formula, symmetry, system, functional, remark, result, measured
HfPtSe4, C2/m, +2% biaxial strain in the (100) plane, r2SCAN+rVV10, doubtful: two programs disagree under rev-vdW-DF2, lattice constant a 13.40 Å; relative change in the (100) interplanar spacing -1.621 %, -
LiPdGa₂, Fm3̄m, at 15 GPa, r2SCAN, -, lattice constant a 5.877 Å; mass density 8.273 g/cm3; mean nearest-neighbour distance 2.545 Å; shortest center-to-vertex distance in the Pd coordination polyhedron 2.545 Å; maximum distance from Pd to its first-shell neighbors 2.545 Å; volume change -10.92 %, LiPdGa2 (Fm-3m) at ambient pressure: a = 6.055 Å (diffraction)
SnSi3Ge4, Amm2, +1.2% biaxial strain in the (010) plane, PBE, -, lattice constant a 4.115 Å; b lattice parameter 8.107 Å; unit-cell edge length c 11.67 Å; mass density 4.209 g/cm3; mean nearest-neighbour distance 2.467 Å; shortest center-to-vertex distance in the Sn coordination polyhedron 2.604 Å, -
Y₃Sc₂Al₃N₈, Cm, -, PBEsol, -, lattice constant a 20.78 Å; b lattice parameter 3.173 Å; unit-cell edge length c 5.540 Å; mass density 5.025 g/cm3; mean nearest-neighbour distance 2.177 Å; cell angle beta (conventional cell) 96.06 °, -
SnSi₂O₆, C222, at 7.5 GPa, PBE, -, lattice constant a 5.174 Å; b lattice parameter 8.839 Å; unit-cell edge length c 5.895 Å; mass density 3.337 g/cm3; mean nearest-neighbour distance 1.642 Å; shortest center-to-vertex distance in the Sn coordination polyhedron 1.931 Å, -
Co₂Ni₂GeSi₃, Pm, -1% (001) biaxial strain, PBE, -, lattice constant a 5.208 Å; b lattice parameter 3.178 Å; unit-cell edge length c 5.939 Å; mass density 6.624 g/cm3; mean nearest-neighbour distance 2.290 Å; shortest center-to-vertex distance in the Ge coordination polyhedron 2.347 Å, -
KScAg₄O₄, I4̄m2, at 5 GPa, r2SCAN, -, lattice constant a 5.303 Å; unit-cell edge length c 10.31 Å; mass density 6.640 g/cm3; mean nearest-neighbour distance 2.086 Å; shortest center-to-vertex distance in the Ag coordination polyhedron 2.079 Å; maximum distance from Ag to its first-shell neighbors 2.148 Å, -
Co₂NiAgAl₄, Pmmm, -0.5% [100] uniaxial strain, PBEsol, -, lattice constant a 2.863 Å; b lattice parameter 5.783 Å; unit-cell edge length c 6.045 Å; mass density 6.510 g/cm3; mean nearest-neighbour distance 2.478 Å; shortest center-to-vertex distance in the Al coordination polyhedron 2.418 Å, -
BPO₄, P1, -, PBEsol, -, lattice constant a 4.459 Å; b lattice parameter 4.524 Å; unit-cell edge length c 10.21 Å; mass density 2.910 g/cm3; mean nearest-neighbour distance 1.462 Å; shortest center-to-vertex distance in the O coordination polyhedron 1.339 Å, "BPO4 (tetragonal, I-4): density 2.804 g/cm³ (X-ray density, grown by chemical transport)"
BaSrHfTiO6, Cm, -1% uniaxial strain along [001], r2SCAN, -, lattice constant a 9.887 Å; b lattice parameter 5.735 Å; unit-cell edge length c 5.662 Å; mass density 6.906 g/cm3; mean nearest-neighbour distance 2.147 Å; shortest center-to-vertex distance in the Ba coordination polyhedron 2.813 Å, -
La₅CoGe₃, P6₃/mcm, -, PBE, -, lattice constant a 9.035 Å; unit-cell edge length c 7.176 Å, -
V₃NO₇, R3m, -, PBE+U, -, lattice constant a 8.127 Å; unit-cell edge length c 7.389 Å, -
alpha-PtO₂, P3̄m1, +2.4% (0001) biaxial strain, PBE+D3(BJ), -, lattice constant a 3.222 Å; unit-cell edge length c 4.027 Å; mass density 10.42 g/cm3; mean nearest-neighbour distance 2.063 Å; shortest center-to-vertex distance in the O coordination polyhedron 2.063 Å; maximum distance from O to its first-shell neighbors 2.063 Å, "unstrained PtO2 (P-3m1): density 10.2 g/cm³; unstrained PtO2 (hexagonal, P-3m1): a = 3.08, c = 4.19 Å"
L21 Ni₂MnSn, -, -2.25% (111) biaxial strain, PBEsol, -, lattice constant a 5.912 Å; mass density 9.365 g/cm3; mean nearest-neighbour distance 2.530 Å; shortest center-to-vertex distance in the Mn coordination polyhedron 2.523 Å; maximum distance from Mn to its first-shell neighbors 2.669 Å; relative change in the (111) interplanar spacing 1.910 %, unstrained Ni2MnSn (Fm-3m): a = 6.052 Å
SrLa₂Sn₃O₉, P3̄m1, at 10 GPa, PBEsol, -, lattice constant a 5.732 Å; unit-cell edge length c 7.017 Å; mass density 7.199 g/cm3; mean nearest-neighbour distance 2.167 Å; shortest center-to-vertex distance in the O coordination polyhedron 2.005 Å; maximum distance from O to its first-shell neighbors 2.044 Å, -
InGaAsSb, Pmm2, -0.75% (010) biaxial strain, r2SCAN, -, lattice constant a 4.268 Å; b lattice parameter 4.359 Å; unit-cell edge length c 6.107 Å; mass density 5.572 g/cm3; mean nearest-neighbour distance 2.581 Å; shortest center-to-vertex distance in the In coordination polyhedron 2.650 Å, -
δ2-MoN, -, -, PBEsol, -, lattice constant a 2.826 Å; unit-cell edge length c 5.643 Å; mass density 9.359 g/cm3; mean nearest-neighbour distance 2.157 Å, MoN (hexagonal): density 9.18 g/cm³ (theoretical (full) density)
ordered Ge₀.₂Si₀.₈C, R3m, -, PBEsol, -, lattice constant a 2.957 Å; unit-cell edge length c 43.55 Å; mass density 3.700 g/cm3; mean nearest-neighbour distance 1.837 Å; shortest center-to-vertex distance in the Ge coordination polyhedron 1.899 Å; maximum distance from Ge to its first-shell neighbors 1.899 Å, -
BaPbOS, R3m, +2% uniaxial strain along [0001], PBE, -, lattice constant a 4.099 Å; unit-cell edge length c 20.88 Å; mass density 6.439 g/cm3; mean nearest-neighbour distance 2.764 Å; shortest center-to-vertex distance in the Pb coordination polyhedron 2.878 Å; maximum distance from Pb to its first-shell neighbors 2.981 Å, -
ordered In₀.₅Ga₀.₅N, P4/mmm, at 5 GPa, PBEsol, -, lattice constant a 3.140 Å; unit-cell edge length c 4.433 Å; mass density 8.077 g/cm3; mean nearest-neighbour distance 2.217 Å; shortest center-to-vertex distance in the N coordination polyhedron 2.217 Å; maximum distance from N to its first-shell neighbors 2.220 Å, -
delta-NbN, -, -, r2SCAN, -, lattice constant a 4.411 Å; mass density 8.275 g/cm3; mean nearest-neighbour distance 2.205 Å, "a = 4.42 Å (rock salt), density 8.4 g/cm³ (NaCl type)"
LaTaO4, P2/c, -0.5% uniaxial strain along [001], r2SCAN, -, lattice constant a 5.328 Å; b lattice parameter 5.733 Å; unit-cell edge length c 5.452 Å; mass density 7.705 g/cm3; mean nearest-neighbour distance 2.002 Å; shortest center-to-vertex distance in the Ta coordination polyhedron 1.868 Å, -
InBAsSb, Pmm2, -1% (001) biaxial strain, PBEsol, -, lattice constant a 3.394 Å; b lattice parameter 4.007 Å; unit-cell edge length c 6.490 Å; mass density 6.064 g/cm3; mean nearest-neighbour distance 2.272 Å; shortest center-to-vertex distance in the B coordination polyhedron 2.055 Å, -
ZrPCl, P3m1, -0.8% (0001) biaxial strain, PBE+D3(BJ), -, lattice constant a 3.633 Å; unit-cell edge length c 5.942 Å; mass density 3.855 g/cm3; mean nearest-neighbour distance 2.569 Å; shortest center-to-vertex distance in the Zr coordination polyhedron 2.498 Å; maximum distance from Zr to its first-shell neighbors 2.711 Å, -